DFT-PBEsol gives tetragonal triuranium silicide a lattice constant a of 5.908 Å and a lattice constant c of 8.428 Å. Experiment gives it a = 6.03, c = 8.696 Å (δ, phase stable below 765 C).
revPBE+D3 gives delafossite silver indium oxide (space group R3̄m, no. 166) a lattice constant a of 3.293 Å and a lattice constant c of 19.106 Å. Experiment gives AgInO2 (R-3m) a = 3.277, c = 18.887 Å (3-layer polytype, powder XRD).
optB86b-vdW gives NaCl-type thorium monocarbide a lattice constant a of 5.330 Å. Experimentally, ThC (Fm-3m) has a = 5.34 Å (fcc).
MS2 gives Li₂In₂GeSe₆ (space group Cc, no. 9) a lattice constant a of 12.793 Å, a lattice constant b of 7.495 Å, a lattice constant c of 12.712 Å and a cell angle β of 109.73 degrees. Experimentally, Li2In2GeSe6 (Cc) has a = 12.723, b = 7.453, c = 12.67 Å (single crystal, 296 K, single-crystal diffraction, on the paper's own axes).
RPBE predicts that LiMgVO4 (space group Cmcm) has a lattice constant a of 5.765 Å, a lattice constant b of 8.765 Å and a lattice constant c of 6.371 Å. Experimentally, it has a = 5.628, b = 8.612, c = 6.238 Å (293 K, diffraction, on the paper's own axes).
RPBE gives vanadium(III) oxide chloride (space group Pmmn, no. 59) (remark: it relaxed far from the starting structure) a lattice constant a of 3.391 Å, a lattice constant b of 3.796 Å and a lattice constant c of 9.465 Å. In experiments on it, a = 3.77, b = 3.297, c = 7.907 Å (orthorhombic Pmmn, paramagnetic, 150 K, neutron powder diffraction, on the paper's own axes).
DFT-PBE predicts that Hg3AsS4Br (space group P63mc) has a lattice constant a of 7.565 Å and a lattice constant c of 10.280 Å. In the lab, Hg3AsS4Br (P63mc) shows a = 7.43, c = 9.364 Å (hexagonal).
DFT-PBEsol predicts that K2Si4O9 (space group P63/m) has a lattice constant a of 6.614 Å and a lattice constant c of 9.567 Å. Experiment gives it a = 6.612, c = 9.51 Å (diffraction).
vdW-DF-cx gives EuIr2Si2 (space group I4/mmm) a lattice constant a of 4.083 Å and a lattice constant c of 10.072 Å. In the lab, EuIr2Si2 (I4/mmm) shows a = 4.074, c = 10.108 Å (diffraction).
revPBE+D3 predicts that sulvanite Cu3VS4 (space group P-43m) has a lattice constant a of 5.249 Å. In experiments on Cu3VS4 (P-43m), a = 5.37 Å (cubic, P-43m cell).
BEEF-vdW gives 2H-WSe2 (space group P63/mmc) a lattice constant a of 3.329 Å and a lattice constant c of 14.092 Å. When WSe2 (P63/mmc) is measured, a = 3.282, c = 12.937 Å (2H).
DFT-PBE gives KZn₄(BO₃)₃ (space group P2/c, no. 13) a lattice constant a of 7.035 Å, a lattice constant b of 5.048 Å, a lattice constant c of 12.789 Å and a cell angle β of 94.12 degrees.
HSE06+D3 predicts that PbVO₂(SeO₃)F (space group Pbca, no. 61) has a lattice constant a of 8.059 Å, a lattice constant b of 12.917 Å and a lattice constant c of 9.779 Å. Measurements on it find a = 8.147, b = 13.026, c = 9.812 Å (293 K, diffraction, on the paper's own axes).
DFT-HSE06 gives neodymium tetraboride (space group P4/mbm, no. 127) a lattice constant a of 7.213 Å and a lattice constant c of 4.106 Å. As measured, it has a = 7.219, c = 4.102 Å (tetragonal).
r²SCAN0 gives LaRu4P12 (space group Im-3) a lattice constant a of 8.023 Å. In the lab, LaRu4P12 (Im-3) shows a = 8.06 Å (filled skutterudite, high-pressure synthesis).
r²SCAN+D3 gives rhombohedral Sb (space group R-3m) a lattice constant a of 4.321 Å and a lattice constant c of 11.317 Å. As measured, it has a = 4.307, c = 11.273 Å (A7, 299 K).
r²SCANh gives rock-salt thulium arsenide (space group Fm3̄m, no. 225) a lattice constant a of 5.716 Å. As measured, it has a = 5.719 Å (NaCl structure).
r²SCAN-L predicts that β-digallium triselenide (space group Cc, no. 9) has a lattice constant a of 6.741 Å, a lattice constant b of 11.846 Å, a lattice constant c of 6.709 Å and a cell angle β of 108.56 degrees. In the lab, it shows a = 6.661, b = 11.652, c = 6.649 Å (X-ray powder diffraction, on the paper's own axes).
r²SCAN+D4 gives alpha-tungsten monoboride (space group I4₁/amd, no. 141) a lattice constant a of 3.122 Å and a lattice constant c of 16.848 Å. Experiment gives it a = 3.115, c = 16.92 Å (α-MoB type, tetragonal).
vdW-DF-cx predicts that Li₂WO₃(TeO₃) (space group P2₁/c, no. 14) has a lattice constant a of 5.376 Å, a lattice constant b of 12.907 Å, a lattice constant c of 8.534 Å and a cell angle β of 125.06 degrees.
r²SCANh predicts that Cs3Bi2I6Cl3 (space group P-3m1) has a lattice constant a of 8.335 Å and a lattice constant c of 10.092 Å. In experiments on it, a = 8.244, c = 10.034 Å (trigonal layered <111> halide perovskite, 300 K, synchrotron powder XRD refinement).
revPBE predicts that thorium(IV) nitride (space group R3̄m, no. 166) has a lattice constant a of 3.889 Å and a lattice constant c of 27.693 Å. In the lab, it shows a = 3.873, c = 27.384 Å (diffraction).
HSE06+D3 gives Ba4Ga4SnSe12 (space group P-421c) a lattice constant a of 13.489 Å and a lattice constant c of 6.396 Å. In the lab, Ba4Ga4SnSe12 (P-421c) shows a = 13.607, c = 6.51 Å (153 K, diffraction).
optB86b-vdW predicts that Pb₃(B₃O₇)(NO₃) (space group Pnma, no. 62) has a lattice constant a of 10.365 Å, a lattice constant b of 8.044 Å and a lattice constant c of 11.080 Å. As measured, Pb3(B3O7)(NO3) (Pnma) has a = 10.348, b = 7.891, c = 11.212 Å (293 K, diffraction, on the paper's own axes).
BEEF-vdW gives zircon-type gadolinium vanadate a lattice constant a of 7.312 Å and a lattice constant c of 6.413 Å. Experimentally, it has a = 7.211, c = 6.35 Å (zircon type, X-ray diffraction).
PBE0 gives rhombohedral chromium(III) bromide a lattice constant a of 6.401 Å and a lattice constant c of 21.110 Å. In experiments on CrBr3 (R-3), a = 6.26, c = 18.2 Å (hexagonal cell).
DFT-HSE06 predicts that CsCl-type YIr has a lattice constant a of 3.409 Å. As measured, YIr (Pm-3m) has a = 3.4 Å (diffraction).
B3LYP gives monoclinic Fe₄Al₁₃ a lattice constant a of 15.405 Å, a lattice constant b of 8.168 Å, a lattice constant c of 12.495 Å and a cell angle β of 108.08 degrees. In experiments on Fe4Al13 (C2/m), a = 15.495, b = 8.084, c = 12.491 Å (monoclinic, powder XRD, on the paper's own axes).
DFT-HSE06 predicts that HfAu₃ (space group Pmmn, no. 59) has a lattice constant a of 4.848 Å, a lattice constant b of 6.038 Å and a lattice constant c of 4.914 Å.
HSEsol predicts that cubic double perovskite barium zinc tungstate has a lattice constant a of 8.043 Å. Experiment gives it a = 8.122 Å (experimental value quoted from Iwakura et al.).
r²SCAN+D3 gives half-Heusler lithium zinc nitride a lattice constant a of 4.831 Å. Measurements on it find a = 4.9 Å.
HSE06+D3 gives BaV₆O₁₁ (space group P6₃/mmc, no. 194) a lattice constant a of 5.789 Å and a lattice constant c of 13.151 Å.